Calculated properties

formula & symmetry & measured & method & result \\
\hline
TiIrGa & F$\bar{4}$3m & - & DFT (r2SCAN) & largest atomic magnetic moment 0.74 μB; magnetization 0.28 T; abs(P(E$_F$)) 53 %; ferromagnetic stabilization energy relative to the lowest competing magnetic order 48 meV per magnetic atom \\
AgNO$_3$ & R3c & AgNO3 (Pbca): volume = 12.97 Å³/atom (diffraction) & r2SCAN+D4 & average volume per atom 12.3 Å³/atom \\
Cs3AuO & P63/mmc & - & DFT (r2SCAN) & electronic contribution to the dielectric constant from r2SCAN 4.47 \\
MgCu$_2$Al & Fm$\bar{3}$m & - & DFT-PBEsol & magnetic moment 0.00 Bohr magnetons per atom \\
Cs$_2$PoSeS & C2/m & - & DFT (r2SCAN) & formation energy from the elements -1.01 eV per atom \\
NbWCl$_6$F$_2$ & Imm2 & - & r2SCAN+rVV10 & largest atomic magnetic moment 0.39 μB; magnetization 0.00 T; ferromagnetic stabilization energy relative to the lowest competing magnetic order -7 meV per magnetic atom \\
Dy3CuGeS7 & P63 & - & r2SCAN, of the electrons alone, at long wavelengths & refractive index (RI) 2.670; optical birefringence 0.040 \\
La3Ga5GeO14 & P321 & - & a learned potential, harmonic, on a structure that the potential relaxed and DFT didn't & lowest zone-center optical phonon frequency (MLIP, imaginary shown as negative) -10 cm⁻¹; maximum phonon frequency at Γ from a machine-learned interatomic potential (no NAC) 791 cm⁻¹; lowest phonon frequency at cell-doubling wavevectors from a machine-learning potential (negative if imaginary) 56 cm⁻¹; highest phonon frequency from a machine-learned interatomic potential 791 cm⁻¹ \\
Ca2In & Pnma & - & DFT (r2SCAN) & energy width of the hyperbolic regime 0.00 eV; CIELAB chroma 4; L* value 81; CIE a* -3; b* (yellowness/blueness) 2; smallest principal plasma frequency ħω_p 1.66 eV \\
KCuF$_2$ & I$\bar{4}$2m & - & DFT (r2SCAN) & magnetic moment 0.00 Bohr magnetons per atom \\
BiOBr & Cmcm & BiOBr (P4/nmm): formation enthalpy = -297 kJ/mol & HSE06+D3 & formation energy from the elements -1.15 eV per atom \\
LaPtSi & I41md & - & DFT (r2SCAN) & ρ$_{ph}$(300 K) along the best-conducting direction (r2SCAN) 114.09 μΩ·cm; resistivity anisotropy ρ$_{max}$/ρ$_{min}$ (r2SCAN) 1.1; Ziman resistivity ρ$_e$-ph at T = 77 K (r²SCAN) 21.40 μΩ·cm; phonon-limited TCR at 300 K 0.36 % per K; Drude mean free time of electrons at 300 K from the r2SCAN functional 4.6 fs; ħω_p (r²SCAN) 3.01 eV \\
HfFeRu2 & Fm-3m & - & DFT-PBEsol & intrinsic (phonon-limited) resistivity along the easy transport direction at 300 K 15.48 μΩ·cm; average phonon-limited current spin polarization -49 %; magnitude of the mean phonon-limited current spin polarization 49 %; phonon-limited current spin polarization P, maximized over direction 49 % \\
CsAuTe & Pmma & - & r2SCAN+rVV10 & magnetic moment 0.00 Bohr magnetons per atom \\
Hf$_5$Ti$_3$Ge$_4$O$_{24}$ & C2 & - & PBE0 & magnetic moment 0.00 Bohr magnetons per atom \\
MgCoSb & F$\bar{4}$3m & - & DFT (r2SCAN) & largest atomic magnetic moment 0.95 μB; magnetization 0.00 T; abs(P(E$_F$)) 0.0 %; ferromagnetic stabilization energy relative to the lowest competing magnetic order -18.7 meV per magnetic atom \\
Pt3CdIn2 & P6/mmm & - & DFT (r2SCAN) & ρ$_{calc}$ 12.56 g/cc; energy relative to competing phases 23 meV per atom; atomisation energy per atom 4.35 eV per atom; electronic DOS g(E$_F$) 0.33 per eV per atom \\
KNO$_2$ & Cm & formation enthalpy = -370.2 kJ/mol (monoclinic, 298 K) & DFT (r2SCAN) & formation energy from the elements -0.98 eV per atom \\
MoO$_2$(OH) & P1 & - & r2SCAN+rVV10 & energy relative to competing phases 84 meV per atom \\
LaMgCd$_2$ & Fm$\bar{3}$m & - & phonons alone in r2SCAN, at 300 K & electron mean free path λ at 300 K (r2SCAN) 9.9 nm \\
Hf$_2$SiO$_6$ & P312 & - & DFT (r2SCAN) & static k value 22.7 \\
LaScH$_6$ & R$\bar{3}$ & - & r2SCANh & magnetic moment 0.00 Bohr magnetons per atom \\
Ba$_2$Sn$_2$TeS$_3$ & P1 & - & DFT (r2SCAN) & average volume per atom 30.7 Å³/atom \\
Hf$_3$Mo$_2$ReGe$_3$ & Amm2 & - & DFT (r2SCAN) & ρ$_{calc}$ 12.41 g/cc; energy relative to competing phases 67 meV per atom; atomisation energy per atom 6.03 eV per atom; electronic DOS g(E$_F$) 0.82 per eV per atom \\
PbSn(BO3)2 & R-3 & - & hybrid DFT (HSE06) & computed smallest direct band-gap energy E$_g$,dir 5.53 eV \\
MgCuIn & P6$_3$/mmc & - & DFT-PBEsol & computed band-gap energy 0.00 eV \\
RbAgTe & P6$_3$/mmc & - & DD-RSH-CAM with spin-orbit coupling & computed E$_g$^dir − E$_g$ (DD-RSH-CAM) 0.00 eV \\
Au$_3$Zn$_2$Sn & P$\bar{3}$m1 & - & DFT (r2SCAN) & average volume per atom 18.6 Å³/atom \\
Nd$_2$Ti$_2$O$_5$Se$_2$ & I4/mmm & - & DFT (r2SCAN) & high-frequency dielectric constant 6.90; lowest optic-mode frequency ω$_{opt}$,min -48 cm⁻¹; maximum zone-center phonon frequency with LO-TO splitting 1018 cm⁻¹; refractive index for light polarised along the slowest principal axis 2.65; largest principal value of Z*(Ti) 7.97 e \\
Ra3Mg2Hg & P-3m1 & - & isotropic Eliashberg theory in PBEsol & T$_c$ (isotropic Migdal–Eliashberg) 0.0 K \\
BaTeI & P21/c & - & r2SCAN+rVV10 & ρ$_{calc}$ 5.51 g/cc; energy relative to competing phases -18 meV per atom; atomisation energy per atom 3.84 eV per atom \\
CaPdSi & P2$_1$/c & - & r2SCAN+rVV10 & formation energy from the elements -0.81 eV per atom \\